First-principles data

α-GaLiO$_2$ (space group R$\bar{3}$m, #166) / PBEsol, quasi-harmonic to first order / mean linear thermal expansion at 300 K by PBEsol: 16.0 10⁻⁶/K / mean Grüneisen parameter at 300 K by PBEsol: 1.61 / thermal expansion along a at 300 K by PBEsol: 12.8 10⁻⁶/K / thermal expansion along b at 300 K by PBEsol: 12.8 10⁻⁶/K / thermal expansion along c at 300 K by PBEsol: 22.2 10⁻⁶/K [experiment: GaLiO2 (Pna21): linear thermal expansion coefficient = 13.6 10⁻⁶/K (along c, 293 to 1423 K, high-temperature X-ray powder diffraction)]
BaB$_2$C$_4$ (space group Ama2, #40) / PBEsol, quasi-harmonic to first order / mean linear thermal expansion at 300 K by PBEsol: 3.9 10⁻⁶/K / mean linear thermal expansion from 300 to 1000 K by PBEsol: 5.4 10⁻⁶/K / mean Grüneisen parameter at 300 K by PBEsol: 0.76 / thermal pressure coefficient at 300 K by PBEsol: 1.15 MPa/K
Ni$_4$ScNd (space group F$\bar{4}$3m, #216) / PBEsol, quasi-harmonic to first order / mean linear thermal expansion at 300 K by PBEsol: 12.7 10⁻⁶/K / mean linear thermal expansion from 300 to 1000 K by PBEsol: 13.4 10⁻⁶/K / mean Grüneisen parameter at 300 K by PBEsol: 1.86 / thermal pressure coefficient at 300 K by PBEsol: 5.13 MPa/K
CuZr$_2$Sb$_3$ (space group P$\bar{4}$m2, #115) / PBEsol, quasi-harmonic to first order / mean linear thermal expansion at 300 K by PBEsol: 10.8 10⁻⁶/K / mean linear thermal expansion from 300 to 1000 K by PBEsol: 11.2 10⁻⁶/K / mean Grüneisen parameter at 300 K by PBEsol: 1.76 / thermal pressure coefficient at 300 K by PBEsol: 3.32 MPa/K
Nb2SnSb3 (space group Fmm2) / PBEsol, quasi-harmonic to first order / mean linear thermal expansion at 300 K by PBEsol: 9.5 10⁻⁶/K / mean linear thermal expansion from 300 to 1000 K by PBEsol: 10.0 10⁻⁶/K / mean Grüneisen parameter at 300 K by PBEsol: 1.80 / thermal pressure coefficient at 300 K by PBEsol: 3.36 MPa/K
Bi$_3$Zr$_5$As (space group P6$_3$/mcm, #193) / PBEsol, quasi-harmonic to first order / mean linear thermal expansion at 300 K by PBEsol: 11.8 10⁻⁶/K / mean linear thermal expansion from 300 to 1000 K by PBEsol: 12.3 10⁻⁶/K / mean Grüneisen parameter at 300 K by PBEsol: 2.00 / thermal pressure coefficient at 300 K by PBEsol: 3.71 MPa/K
Ti$_2$CS MAX phase / PBEsol, quasi-harmonic to first order / mean linear thermal expansion at 300 K by PBEsol: 6.9 10⁻⁶/K / mean linear thermal expansion from 300 to 1000 K by PBEsol: 8.3 10⁻⁶/K / mean Grüneisen parameter at 300 K by PBEsol: 1.49 [experiment: linear thermal expansion coefficient = 9.3 10⁻⁶/K (211 MAX phase, polycrystal, dilatometry)]
Rh$_2$YSi$_2$ (space group I4/mmm, #139) / PBEsol, quasi-harmonic to first order / mean linear thermal expansion at 300 K by PBEsol: 7.9 10⁻⁶/K / mean linear thermal expansion from 300 to 1000 K by PBEsol: 8.7 10⁻⁶/K / mean Grüneisen parameter at 300 K by PBEsol: 1.67 / thermal pressure coefficient at 300 K by PBEsol: 3.88 MPa/K
YbH$_2$ (space group P$\bar{6}$2m, #189) / PBEsol, quasi-harmonic to first order / mean linear thermal expansion at 300 K by PBEsol: 13.2 10⁻⁶/K / mean linear thermal expansion from 300 to 1000 K by PBEsol: 20.1 10⁻⁶/K / mean Grüneisen parameter at 300 K by PBEsol: 1.16
RhYB$_4$ (space group Cmmm, #65) / PBEsol, quasi-harmonic to first order / mean linear thermal expansion at 300 K by PBEsol: 6.5 10⁻⁶/K / mean linear thermal expansion from 300 to 1000 K by PBEsol: 8.3 10⁻⁶/K / mean Grüneisen parameter at 300 K by PBEsol: 1.52 / thermal pressure coefficient at 300 K by PBEsol: 4.28 MPa/K
BiHgNa (space group F$\bar{4}$3m, #216) / PBEsol, quasi-harmonic to first order / mean linear thermal expansion at 300 K by PBEsol: 22.9 10⁻⁶/K / mean Grüneisen parameter at 300 K by PBEsol: 1.71
YbAs (space group Fm$\bar{3}$m, #225) / PBEsol, quasi-harmonic to first order / mean linear thermal expansion at 300 K by PBEsol: 13.6 10⁻⁶/K / mean linear thermal expansion from 300 to 1000 K by PBEsol: 14.5 10⁻⁶/K / mean Grüneisen parameter at 300 K by PBEsol: 1.43 / thermal pressure coefficient at 300 K by PBEsol: 2.60 MPa/K
Bi$_2$Ba (space group P2$_1$/m, #11) / PBEsol, quasi-harmonic to first order / mean linear thermal expansion at 300 K by PBEsol: 17.0 10⁻⁶/K / mean linear thermal expansion from 300 to 1000 K by PBEsol: 17.0 10⁻⁶/K / mean Grüneisen parameter at 300 K by PBEsol: 1.31 / thermal pressure coefficient at 300 K by PBEsol: 1.51 MPa/K
elpasolite-type K2LiFeF6 (space group Fm-3m) / PBEsol, quasi-harmonic to first order / mean linear thermal expansion at 300 K by PBEsol: 38.1 10⁻⁶/K / mean Grüneisen parameter at 300 K by PBEsol: 1.88 / thermal pressure coefficient at 300 K by PBEsol: 5.32 MPa/K
B3 MgS / PBEsol, quasi-harmonic to first order / mean linear thermal expansion at 300 K by PBEsol: 4.9 10⁻⁶/K / mean linear thermal expansion from 300 to 1000 K by PBEsol: 6.1 10⁻⁶/K / mean Grüneisen parameter at 300 K by PBEsol: 0.52 / thermal pressure coefficient at 300 K by PBEsol: 0.84 MPa/K [experiment: MgS (cubic, Fm-3m): linear thermal expansion coefficient = 14.6 10⁻⁶/K]
PaSmP$_2$ (space group R$\bar{3}$m, #166) / PBEsol, quasi-harmonic to first order / mean linear thermal expansion at 300 K by PBEsol: 7.2 10⁻⁶/K / mean linear thermal expansion from 300 to 1000 K by PBEsol: 8.0 10⁻⁶/K / mean Grüneisen parameter at 300 K by PBEsol: 1.37 / thermal pressure coefficient at 300 K by PBEsol: 2.39 MPa/K